* GaMn2LiO4 (space group I-42m, #121): PBEsol (remark: not the ground state) polycrystalline shear modulus in the Voigt-Reuss-Hill approximation 28.14 GPa, Young's modulus E in the Hill approximation 77.35 GPa, elastic modulus C11 119.1 GPa, elastic modulus C12 87.31 GPa, elastic modulus C13 95.74 GPa, elastic modulus C33 135.9 GPa
* rocksaline MoMgN2, at 3 GPa: PBEsol polycrystalline shear modulus in the Voigt-Reuss-Hill approximation 205.3 GPa, Young's modulus E in the Hill approximation 493.6 GPa, elastic modulus C11 586.9 GPa, elastic modulus C12 176.0 GPa, elastic modulus C13 103.9 GPa
* Ba3Ca3BiSb2H3 (space group R32): SevenNet-0 (machine-learned potential) polycrystalline shear modulus in the Voigt-Reuss-Hill approximation 5.50 GPa, Young's modulus E in the Hill approximation 15.43 GPa, ω_max(Γ) of the simulation cell 779.0 1/cm, mixing energy relative to BaCaBiH and BaCaSbH in the P-6m2 structure -1.699 meV per atom, Poisson's ratio νH in the Hill approximation 0.401, aggregate compressional wave velocity VP 2.705 km/s
* ordered Cd0.5Hg0.25Zn0.25S (space group Cm, #8): Stillinger-Weber (force field) polycrystalline shear modulus in the Voigt-Reuss-Hill approximation 30.97 GPa, Young's modulus E in the Hill approximation 80.19 GPa, Poisson's ratio νH in the Hill approximation 0.294, aggregate compressional wave velocity VP 4.417 km/s, speed of sound (shear waves, polycrystal) 2.384 km/s, Debye temperature (elastic) 276.3 K
* ordered Cd0.25Hg0.5Zn0.25Te0.75S0.25 (space group Pm, #6): MACE-MPA-0 (machine-learned potential) polycrystalline shear modulus in the Voigt-Reuss-Hill approximation 14.49 GPa, Young's modulus E in the Hill approximation 38.47 GPa, ω_max(Γ) of the simulation cell 228.8 1/cm, mixing energy relative to CdHg2ZnTe4 and CdHg2ZnS4 in the Amm2 structure 25.61 meV per atom, Poisson's ratio νH in the Hill approximation 0.327, aggregate compressional wave velocity VP 2.980 km/s
* BiScLu2O6 (space group R3, #146): MACE-MPA-0+D3(BJ) (machine-learned potential) polycrystalline shear modulus in the Voigt-Reuss-Hill approximation 61.80 GPa, Young's modulus E in the Hill approximation 163.1 GPa, elastic modulus C11 257.8 GPa, elastic modulus C12 136.7 GPa, elastic modulus C13 101.3 GPa, elastic modulus C33 188.5 GPa
* Sr3SiO (space group Imma, #74): PET-OMAD-S (machine-learned potential) polycrystalline shear modulus in the Voigt-Reuss-Hill approximation 21.85 GPa, Young's modulus E in the Hill approximation 57.05 GPa, Poisson's ratio νH in the Hill approximation 0.306, aggregate compressional wave velocity VP 4.359 km/s, speed of sound (shear waves, polycrystal) 2.307 km/s, Debye temperature (elastic) 263.1 K
* Al7N2P4As (space group R3m): PET-OMat-S (machine-learned potential) polycrystalline shear modulus in the Voigt-Reuss-Hill approximation 42.71 GPa, Young's modulus E in the Hill approximation 110.5 GPa, elastic modulus C11 140.0 GPa, elastic modulus C12 62.34 GPa, elastic modulus C13 50.72 GPa, elastic modulus C33 205.0 GPa
* Ti3WO8 (space group Immm): PBEsol (remark: doubtful) polycrystalline shear modulus in the Voigt-Reuss-Hill approximation 103.0 GPa, Young's modulus E in the Hill approximation 269.5 GPa, Poisson's ratio νH in the Hill approximation 0.308, aggregate compressional wave velocity VP 7.897 km/s, speed of sound (shear waves, polycrystal) 4.161 km/s, Debye temperature (elastic) 630.7 K
* HgCu2SiSe2Te2 (space group C2, #5): PET-MAD-S 1.6 (machine-learned potential) polycrystalline shear modulus in the Voigt-Reuss-Hill approximation 23.18 GPa, Young's modulus E in the Hill approximation 61.26 GPa, Poisson's ratio νH in the Hill approximation 0.321, aggregate compressional wave velocity VP 3.729 km/s, speed of sound (shear waves, polycrystal) 1.914 km/s, Debye temperature (elastic) 217.7 K
* K2FCl (space group R-3m, #166): SevenNet-0 (machine-learned potential) polycrystalline shear modulus in the Voigt-Reuss-Hill approximation 10.42 GPa, Young's modulus E in the Hill approximation 26.65 GPa, elastic modulus C11 32.39 GPa, elastic modulus C12 14.60 GPa, elastic modulus C13 14.06 GPa, elastic modulus C33 31.14 GPa
* PBiO5 (space group C2/c, #15): PET-OMat-S (machine-learned potential) polycrystalline shear modulus in the Voigt-Reuss-Hill approximation 34.21 GPa, Young's modulus E in the Hill approximation 85.71 GPa, Poisson's ratio νH in the Hill approximation 0.253, aggregate compressional wave velocity VP 4.445 km/s, speed of sound (shear waves, polycrystal) 2.557 km/s, Debye temperature (elastic) 346.7 K
* ordered ZnS0.5Se0.25Te0.25 (space group I-42m, #121): PET-MAD-S 1.6 (machine-learned potential) polycrystalline shear modulus in the Voigt-Reuss-Hill approximation 30.13 GPa, Young's modulus E in the Hill approximation 77.87 GPa, elastic modulus C11 88.07 GPa, elastic modulus C12 49.44 GPa, elastic modulus C13 49.88 GPa, elastic modulus C33 87.80 GPa
* Ti3ZrHf2N6 (space group C2/m, #12): PET-OMat-S (machine-learned potential) polycrystalline shear modulus in the Voigt-Reuss-Hill approximation 143.8 GPa, Young's modulus E in the Hill approximation 362.0 GPa, ω_max(Γ) of the simulation cell 550.1 1/cm, mixing energy relative to HfTiN2 and ZrTiN2 in the R-3m structure -0.123 meV per atom, Poisson's ratio νH in the Hill approximation 0.259, aggregate compressional wave velocity VP 7.135 km/s
* ZrTa2Pd3Zn6 (space group Imm2): PET-MAD-S 1.6 (machine-learned potential) polycrystalline shear modulus in the Voigt-Reuss-Hill approximation 32.23 GPa, Young's modulus E in the Hill approximation 90.04 GPa, Poisson's ratio νH in the Hill approximation 0.397, aggregate compressional wave velocity VP 4.232 km/s, speed of sound (shear waves, polycrystal) 1.750 km/s, Debye temperature (elastic) 237.4 K
* Sc2TiZn (space group P4/mmm): PET-MAD-S 1.6 (machine-learned potential) polycrystalline shear modulus in the Voigt-Reuss-Hill approximation 41.55 GPa, Young's modulus E in the Hill approximation 104.5 GPa, elastic modulus C11 124.5 GPa, elastic modulus C12 35.09 GPa, elastic modulus C13 56.80 GPa, elastic modulus C33 101.7 GPa
* Pb2Rb2STe2 (space group C2/m, #12): MACE-MPA-0 (machine-learned potential) polycrystalline shear modulus in the Voigt-Reuss-Hill approximation 3.65 GPa, Young's modulus E in the Hill approximation 9.97 GPa, ω_max(Γ) of the simulation cell 168.3 1/cm, Poisson's ratio νH in the Hill approximation 0.364, aggregate compressional wave velocity VP 1.891 km/s, speed of sound (shear waves, polycrystal) 0.875 km/s
* rubidium iodide (RbI) (space group P6_3/mmc, #194): PET-OMAD-S (machine-learned potential) polycrystalline shear modulus in the Voigt-Reuss-Hill approximation 4.28 GPa, Young's modulus E in the Hill approximation 11.35 GPa, ΔE relative to the B1 phase 17.49 meV per atom, Poisson's ratio νH in the Hill approximation 0.327, aggregate compressional wave velocity VP 2.137 km/s, speed of sound (shear waves, polycrystal) 1.084 km/s [observed: RbI (B1, Fm-3m): longitudinal speed of sound = 2.24 km/s (polycrystal); RbI (Fm-3m): shear modulus = 4.9 GPa (polycrystal, 298 K), Young's modulus = 13 GPa (polycrystal, 298 K), Poisson's ratio = 0.31 (polycrystal, 298 K), transverse speed of sound = 1.198 km/s (298 K)]
* InAl3TeSe3 (space group Cm): HSE06+D3(BJ) polycrystalline shear modulus in the Voigt-Reuss-Hill approximation 19.55 GPa, Young's modulus E in the Hill approximation 48.89 GPa, ω_max(Γ) of the simulation cell 444.3 1/cm, Poisson's ratio νH in the Hill approximation 0.251
* KRb2Ag3Sb2 (space group R-3m): PET-MAD-S 1.6 (machine-learned potential) polycrystalline shear modulus in the Voigt-Reuss-Hill approximation 5.40 GPa, Young's modulus E in the Hill approximation 14.72 GPa, elastic modulus C11 28.45 GPa, elastic modulus C12 11.75 GPa, elastic modulus C13 11.78 GPa, elastic modulus C33 34.46 GPa
* TaAgCu4 (space group F-43m): EAM (force field) polycrystalline shear modulus in the Voigt-Reuss-Hill approximation 52.09 GPa, Young's modulus E in the Hill approximation 137.5 GPa, elastic modulus C11 176.3 GPa, elastic modulus C12 102.3 GPa, elastic modulus C44 65.54 GPa, Poisson's ratio νH in the Hill approximation 0.320
* SnMg6O8 (space group Fm-3m, #225): MACE-MPA-0 (machine-learned potential) polycrystalline shear modulus in the Voigt-Reuss-Hill approximation 81.56 GPa, Young's modulus E in the Hill approximation 201.7 GPa, elastic modulus C11 200.9 GPa, elastic modulus C12 90.99 GPa, elastic modulus C44 106.3 GPa, Poisson's ratio νH in the Hill approximation 0.237
* K2RbBiF6 (space group R3): SevenNet-l3i5 (machine-learned potential) polycrystalline shear modulus in the Voigt-Reuss-Hill approximation 10.83 GPa, Young's modulus E in the Hill approximation 28.53 GPa, elastic modulus C11 46.00 GPa, elastic modulus C12 24.41 GPa, elastic modulus C13 17.97 GPa, elastic modulus C33 30.05 GPa
* Co3TiB (space group Pm-3m, #221): MACE-MPA-0 (machine-learned potential) polycrystalline shear modulus in the Voigt-Reuss-Hill approximation 96.54 GPa, Young's modulus E in the Hill approximation 248.6 GPa, elastic modulus C11 417.6 GPa, elastic modulus C12 84.00 GPa, elastic modulus C44 65.83 GPa, Poisson's ratio νH in the Hill approximation 0.288
* Be3Zn3Se5Te (space group P3m1): PET-OMAD-S (machine-learned potential) polycrystalline shear modulus in the Voigt-Reuss-Hill approximation 32.98 GPa, Young's modulus E in the Hill approximation 84.67 GPa, elastic modulus C11 105.5 GPa, elastic modulus C12 44.92 GPa, elastic modulus C13 36.18 GPa, elastic modulus C33 144.8 GPa
* Rb4SiCN4 (space group C2/m): PBEsol polycrystalline shear modulus in the Voigt-Reuss-Hill approximation 9.75 GPa, Young's modulus E in the Hill approximation 25.94 GPa, Poisson's ratio νH in the Hill approximation 0.331, aggregate compressional wave velocity VP 3.436 km/s, speed of sound (shear waves, polycrystal) 1.728 km/s
* Cd4HgS5 (space group I-4m2): SevenNet-l3i5 (machine-learned potential) polycrystalline shear modulus in the Voigt-Reuss-Hill approximation 15.23 GPa, Young's modulus E in the Hill approximation 41.67 GPa, elastic modulus C11 77.77 GPa, elastic modulus C12 33.86 GPa, elastic modulus C13 46.53 GPa, elastic modulus C33 64.00 GPa
* IrRuSc2 (space group P4/mmm, #123): PET-OMAD-S (machine-learned potential) polycrystalline shear modulus in the Voigt-Reuss-Hill approximation 68.11 GPa, Young's modulus E in the Hill approximation 177.8 GPa, elastic modulus C11 256.9 GPa, elastic modulus C12 103.6 GPa, elastic modulus C13 94.91 GPa, elastic modulus C33 271.8 GPa
* Ga2Al4P5As (space group P3m1): SevenNet-0 (machine-learned potential) polycrystalline shear modulus in the Voigt-Reuss-Hill approximation 31.24 GPa, Young's modulus E in the Hill approximation 82.67 GPa, elastic modulus C11 124.7 GPa, elastic modulus C12 58.00 GPa, elastic modulus C13 51.58 GPa, elastic modulus C33 130.4 GPa
* CdIn4P4Se (space group R3m): MACE-MPA-0 (machine-learned potential) polycrystalline shear modulus in the Voigt-Reuss-Hill approximation 23.68 GPa, Young's modulus E in the Hill approximation 62.93 GPa, elastic modulus C11 100.3 GPa, elastic modulus C12 44.05 GPa, elastic modulus C13 38.08 GPa, elastic modulus C33 110.0 GPa
* ordered PtGeTe0.25S0.75 (space group R3, #146): PET-MAD-S 1.6 (machine-learned potential) polycrystalline shear modulus in the Voigt-Reuss-Hill approximation 73.09 GPa, Young's modulus E in the Hill approximation 185.7 GPa, ω_max(Γ) of the simulation cell 317.0 1/cm, mixing energy relative to PtGeTe and PtGeS in the P213 structure 43.51 meV per atom, Poisson's ratio νH in the Hill approximation 0.270, aggregate compressional wave velocity VP 4.857 km/s
* RbKAgAs (space group P21/m): PBEsol polycrystalline shear modulus in the Voigt-Reuss-Hill approximation 10.65 GPa, Young's modulus E in the Hill approximation 27.44 GPa, ω_max(Γ) of the simulation cell 225.5 1/cm, Poisson's ratio νH in the Hill approximation 0.288, aggregate compressional wave velocity VP 2.920 km/s, speed of sound (shear waves, polycrystal) 1.594 km/s